Computed values

Compound	Space group	Case	Theory	Remark	Result	experimental value
NbNO	#12	-	DFT-r2SCAN	-	mean atomic volume 13.5 Å³ per atom	NbNO (P21/c): volume 10.65 Å³/atom (diffraction)
Li2CdGe(110) surface	#225	6.7 Å film	DFT (LDA)	doubtful: it includes the strain energy of another functional's geometry	specific surface energy 0.81 J/m^2	-
Co8Al	I4/mmm	-	EAM (force field)	-	compression modulus 153 GPa	-
CaAgCuSi2	I-4m2	-	DFT-PBEsol	-	formation enthalpy -0.37 eV atom⁻¹	-